Relaxed structures from a DFT study of Au on Hf's site in HfO2 (P21/c); Au relaxed off the site, like an interstitial beside a vacancy

They can include metastable forms, forms that only their symmetry keeps from distorting, and reference structures, such as a clean host or a free molecule. Many lattices were held, and may come from another functional.

A supercell with the defect (1 Au, 23 Hf and 48 O atoms, charge -3), relaxed in r2SCAN:
72
Lattice="5.95 -5.1583 -5.2013 5.95 5.1583 -5.2013 9.3195 0 5.1823" pbc="T T T"
Au 13.934 0.008 -9.212
O 11.075 1.425 -7.787
O 11.554 -1.458 -7.634
O 8.398 0.824 -7.05
Hf 10.196 -0.195 -6.787
Hf 15.14 -0.271 -6.707
O 13.548 0.859 -6.718
Hf 7.27 -2.801 -6.287
Hf 7.246 2.343 -6.31
Hf 12.344 2.318 -6.307
O 9.012 3.372 -6.063
O 8.989 -1.679 -6.033
O 13.993 -1.654 -5.786
O 10.811 1.208 -5.269
O 15.893 1.243 -5.305
O 6.139 3.795 -5.227
O 16.353 -1.272 -5.102
O 6.201 -1.236 -5.103
O 11.312 -1.243 -5.069
O 8.065 1.562 -4.538
O 7.943 -3.201 -4.4
O 13.047 1.799 -4.295
Hf 9.748 -2.321 -4.15
Hf 9.733 2.719 -4.152
Hf 4.714 -2.466 -4.108
Hf 14.809 -2.381 -4.076
Hf 14.802 2.807 -4.133
Hf 6.844 0.2 -3.704
Hf 11.946 0.217 -3.672
Hf 17.012 0.223 -3.71
O 18.708 -0.845 -3.488
O 13.639 -0.863 -3.358
O 8.596 -0.837 -3.396
O 8.351 3.506 -2.945
O 5.293 1.265 -2.753
O 10.374 -3.795 -2.721
O 10.384 1.32 -2.708
O 15.41 1.331 -2.724
O 5.84 -1.323 -2.501
O 10.876 -1.316 -2.486
O 15.932 -1.341 -2.499
O 10.857 3.855 -2.529
O 12.658 -4.309 -1.795
O 2.527 0.855 -1.798
O 7.607 0.887 -1.809
O 12.654 0.857 -1.758
Hf 4.235 -0.239 -1.54
Hf 9.299 -0.217 -1.52
Hf 14.365 -0.23 -1.493
Hf 11.502 -2.81 -1.089
Hf 6.433 2.389 -1.113
Hf 11.496 2.389 -1.092
O 8.121 -1.697 -0.803
O 13.182 -1.701 -0.814
O 13.152 3.483 -0.835
O 14.924 -3.797 -0.279
O 15.004 1.229 -0.126
O 4.87 1.271 -0.147
O 9.93 1.257 -0.127
O 5.324 -1.243 0.096
O 10.438 -1.242 0.083
O 12.234 -3.433 0.793
O 7.153 1.692 0.837
O 12.245 1.733 0.792
Hf 13.997 2.839 1.061
Hf 5.967 0.211 1.525
Hf 11.124 0.198 1.485
O 12.83 -0.884 1.763
O 7.711 -0.839 1.788
O 9.558 1.284 2.446
O 10.036 -1.337 2.64
Hf 8.475 -0.211 3.694

A supercell with the defect (1 Au, 47 Hf and 96 O atoms, charge -3), relaxed in r2SCAN:
144
Lattice="-4.2297 10.3166 -5.1886 -4.2297 -10.3166 -5.1886 -6.8102 0 10.3962" pbc="T T T"
O -8.805 -1.457 -7.6
O -6.81 -4.274 -7.01
Hf -10.147 -0.19 -6.739
O -6.839 0.836 -6.665
Hf -7.977 -2.772 -6.293
Hf -8.023 2.322 -6.28
O -6.281 3.438 -6.004
O -6.359 -1.67 -5.773
O -4.586 -8.948 -5.457
O -4.487 -3.882 -5.307
O -4.465 1.233 -5.269
O -4.491 6.362 -5.312
O -9.579 1.239 -5.22
O -9.067 -1.241 -5.036
O -7.26 6.893 -4.37
O -7.251 -3.475 -4.341
O -7.329 1.802 -4.252
Hf -5.464 -7.61 -4.094
Hf -10.618 -2.351 -4.119
Hf -5.553 -2.364 -4.051
Hf -5.565 2.773 -4.108
Hf -5.504 8.005 -4.1
Hf -8.395 -4.967 -3.671
Hf -3.342 -4.935 -3.688
Hf -3.342 0.212 -3.671
Hf -3.34 5.348 -3.702
Hf -8.415 5.381 -3.681
Hf -8.438 0.22 -3.642
O -6.693 -6.057 -3.382
O -11.79 -0.85 -3.39
O -6.694 4.329 -3.421
O -6.729 -0.854 -3.336
O -9.974 -3.838 -2.717
O -4.9 -3.847 -2.685
O -10.01 1.329 -2.657
O -4.928 1.308 -2.696
O -4.89 6.419 -2.749
O -5.074 -8.878 -2.558
O -4.343 -6.458 -2.501
O -9.51 -1.334 -2.457
O -4.417 -1.334 -2.47
O -9.489 3.828 -2.485
O -4.416 3.794 -2.49
O -7.688 -4.329 -1.758
O -2.589 -4.276 -1.791
O -12.792 0.852 -1.767
O -2.613 0.869 -1.805
O -7.689 6.01 -1.778
O -7.722 0.824 -1.714
Hf -5.953 -5.403 -1.525
Hf -11.088 -0.227 -1.48
Hf -5.979 -0.212 -1.489
Hf -5.953 4.955 -1.532
Hf -8.856 -2.809 -1.082
Hf -3.758 -2.79 -1.056
Hf -8.862 2.366 -1.066
Hf -3.748 2.364 -1.07
Hf -8.836 7.538 -1.077
O -7.136 -6.896 -0.797
O -12.215 -1.795 -0.839
O -7.139 -1.751 -0.808
O -2.131 -1.649 -0.79
O -7.131 3.423 -0.834
O -2.098 3.491 -0.787
O -7.154 8.615 -0.791
O -10.396 -3.951 -0.122
O -5.34 -3.908 -0.102
O -10.43 1.258 -0.082
O -5.337 1.263 -0.103
O -10.421 6.419 -0.109
O -5.314 6.426 -0.137
O -9.93 -6.425 0.118
O -4.847 -6.397 0.107
O -9.943 -1.259 0.119
O -4.867 -1.24 0.121
O -9.917 3.921 0.107
O -4.848 3.921 0.109
O -8.128 -8.575 0.836
O -8.138 -3.425 0.83
O -8.139 1.742 0.833
O -3.038 1.728 0.817
O -13.315 2.009 0.835
O -8.114 6.885 0.802
Hf -6.388 -7.533 1.09
Hf -11.498 -2.446 1.07
Hf -6.41 -2.368 1.085
Hf -11.494 2.827 1.081
Hf -6.406 2.79 1.069
Au -13.241 0.052 1.21
Hf -9.279 -4.963 1.521
Hf -9.32 0.213 1.539
Hf -4.193 0.223 1.524
Hf -9.286 5.387 1.512
O -7.55 -5.994 1.772
O -7.576 -0.844 1.769
O -2.516 -0.846 1.776
O -7.562 4.305 1.756
O -12.613 4.386 1.762
O -12.867 -1.627 2.244
O -10.832 -3.852 2.486
O -5.754 -3.826 2.484
O -5.786 1.332 2.478
O -10.851 1.366 2.521
O -10.854 6.508 2.487
O -10.358 -6.487 2.707
O -10.354 -1.304 2.692
O -5.286 -1.335 2.7
O -10.352 3.846 2.714
O -5.274 3.814 2.708
O -10.336 8.999 2.662
O -8.535 6.004 3.346
O -8.548 -4.293 3.415
O -3.512 0.824 3.429
O -8.55 0.857 3.411
Hf -11.941 -5.383 3.699
Hf -6.826 -5.363 3.672
Hf -12.042 -0.268 3.719
Hf -6.833 -0.208 3.663
Hf -11.936 4.933 3.691
Hf -6.845 4.931 3.657
Hf -9.752 -7.95 4.111
Hf -9.734 -2.776 4.11
Hf -9.745 2.347 4.124
Hf -4.619 2.355 4.112
Hf -9.758 7.51 4.103
O -7.968 -6.874 4.339
O -8.006 -1.712 4.372
O -8.008 3.433 4.377
O -6.185 1.243 5.064
O -10.851 8.943 5.18
O -10.794 -6.357 5.288
O -10.796 -1.266 5.321
O -5.701 -1.246 5.283
O -10.78 3.875 5.31
O -8.915 6.686 5.859
O -8.991 -3.411 5.998
O -8.963 1.691 5.992
Hf -7.268 -2.348 6.267
Hf -7.263 2.783 6.268
Hf -5.053 0.208 6.698
O -8.436 -0.867 6.994
O -8.445 4.239 7.017
O -6.606 1.317 7.629
Hf -7.666 -0.21 8.907

A supercell with the defect (1 Au, 23 Hf and 48 O atoms, charge -3), relaxed in HSE06:
72
Lattice="5.9533 -5.1465 -5.1997 5.9533 5.1465 -5.1997 9.3196 0 5.1751" pbc="T T T"
Au 13.929 0.016 -9.227
O 11.082 1.423 -7.79
O 11.549 -1.459 -7.637
O 8.405 0.834 -7.063
Hf 10.195 -0.194 -6.795
Hf 15.146 -0.274 -6.717
O 13.573 0.876 -6.741
Hf 7.273 -2.791 -6.295
Hf 7.247 2.34 -6.31
Hf 12.352 2.31 -6.315
O 9.007 3.376 -6.053
O 8.987 -1.664 -6.031
O 13.985 -1.64 -5.794
O 10.823 1.204 -5.277
O 15.906 1.243 -5.314
O 6.13 3.785 -5.238
O 16.345 -1.27 -5.111
O 6.194 -1.231 -5.109
O 11.306 -1.245 -5.073
O 8.069 1.559 -4.547
O 7.945 -3.189 -4.421
O 13.058 1.78 -4.318
Hf 9.742 -2.316 -4.159
Hf 9.739 2.709 -4.16
Hf 4.713 -2.46 -4.117
Hf 14.808 -2.376 -4.092
Hf 14.803 2.8 -4.145
Hf 6.845 0.201 -3.709
Hf 11.949 0.214 -3.678
Hf 17.015 0.223 -3.718
O 18.702 -0.855 -3.485
O 13.631 -0.879 -3.354
O 8.591 -0.838 -3.394
O 8.376 3.518 -2.959
O 5.296 1.259 -2.76
O 10.381 -3.791 -2.732
O 10.394 1.315 -2.717
O 15.419 1.327 -2.736
O 5.835 -1.319 -2.508
O 10.867 -1.312 -2.492
O 15.925 -1.335 -2.511
O 10.864 3.847 -2.535
O 12.667 -4.284 -1.822
O 2.53 0.861 -1.815
O 7.61 0.894 -1.828
O 12.666 0.868 -1.782
Hf 4.233 -0.241 -1.551
Hf 9.296 -0.214 -1.53
Hf 14.366 -0.23 -1.506
Hf 11.505 -2.803 -1.097
Hf 6.426 2.379 -1.117
Hf 11.5 2.383 -1.1
O 8.113 -1.678 -0.799
O 13.172 -1.681 -0.809
O 13.143 3.492 -0.829
O 14.926 -3.779 -0.304
O 4.871 1.265 -0.154
O 15.013 1.228 -0.138
O 9.939 1.256 -0.141
O 5.316 -1.243 0.088
O 10.43 -1.241 0.074
O 12.243 -3.439 0.769
O 7.16 1.673 0.809
O 12.253 1.717 0.769
Hf 13.995 2.833 1.046
Hf 5.966 0.209 1.517
Hf 11.124 0.196 1.475
O 7.702 -0.85 1.79
O 12.822 -0.894 1.763
O 9.564 1.281 2.427
O 10.028 -1.332 2.627
Hf 8.47 -0.21 3.677

A supercell with the defect (1 Au, 23 Hf and 48 O atoms, charge -3), relaxed in PBEsol:
72
Lattice="5.9388 -5.1564 -5.1834 5.9388 5.1564 -5.1834 9.2859 0 5.1461" pbc="T T T"
Au 13.927 0.012 -9.204
O 11.042 1.425 -7.765
O 11.536 -1.453 -7.627
O 8.375 0.808 -7.017
Hf 10.176 -0.202 -6.771
Hf 15.107 -0.273 -6.703
O 13.504 0.842 -6.698
Hf 7.246 -2.807 -6.273
Hf 7.225 2.338 -6.294
Hf 12.307 2.313 -6.299
O 8.997 3.36 -6.068
O 8.972 -1.698 -6.032
O 13.965 -1.671 -5.797
O 10.776 1.208 -5.258
O 15.842 1.244 -5.298
O 6.137 3.801 -5.215
O 16.315 -1.267 -5.112
O 6.195 -1.233 -5.1
O 11.285 -1.238 -5.077
O 8.044 1.572 -4.524
O 7.916 -3.198 -4.38
O 13.002 1.817 -4.285
Hf 9.714 2.731 -4.155
Hf 4.707 -2.454 -4.101
Hf 14.775 -2.374 -4.081
Hf 9.728 -2.319 -4.15
Hf 14.765 2.812 -4.14
Hf 6.821 0.207 -3.701
Hf 11.909 0.225 -3.676
Hf 16.959 0.228 -3.718
O 18.661 -0.831 -3.514
O 8.575 -0.828 -3.411
O 13.612 -0.841 -3.384
O 8.318 3.515 -2.957
O 10.339 -3.793 -2.716
O 5.273 1.271 -2.743
O 10.347 1.323 -2.707
O 15.36 1.334 -2.729
O 5.825 -1.324 -2.511
O 10.85 -1.318 -2.505
O 15.893 -1.341 -2.519
O 10.827 3.85 -2.547
O 12.611 -4.328 -1.79
O 2.514 0.846 -1.795
O 12.608 0.841 -1.759
O 7.58 0.876 -1.807
Hf 4.224 -0.241 -1.545
Hf 9.277 -0.222 -1.533
Hf 14.329 -0.233 -1.512
Hf 11.463 -2.814 -1.103
Hf 6.405 2.382 -1.121
Hf 11.455 2.383 -1.108
O 13.15 -1.716 -0.85
O 13.123 3.465 -0.87
O 8.101 -1.71 -0.831
O 14.873 -3.797 -0.295
O 14.952 1.23 -0.141
O 4.851 1.269 -0.15
O 9.893 1.254 -0.136
O 5.314 -1.238 0.074
O 10.41 -1.24 0.053
O 12.186 -3.413 0.784
O 7.118 1.713 0.836
O 12.199 1.749 0.776
Hf 13.956 2.842 1.029
Hf 5.94 0.216 1.504
Hf 11.081 0.205 1.454
O 12.794 -0.866 1.714
O 7.691 -0.819 1.748
O 9.519 1.285 2.424
O 10.005 -1.336 2.601
Hf 8.449 -0.214 3.658
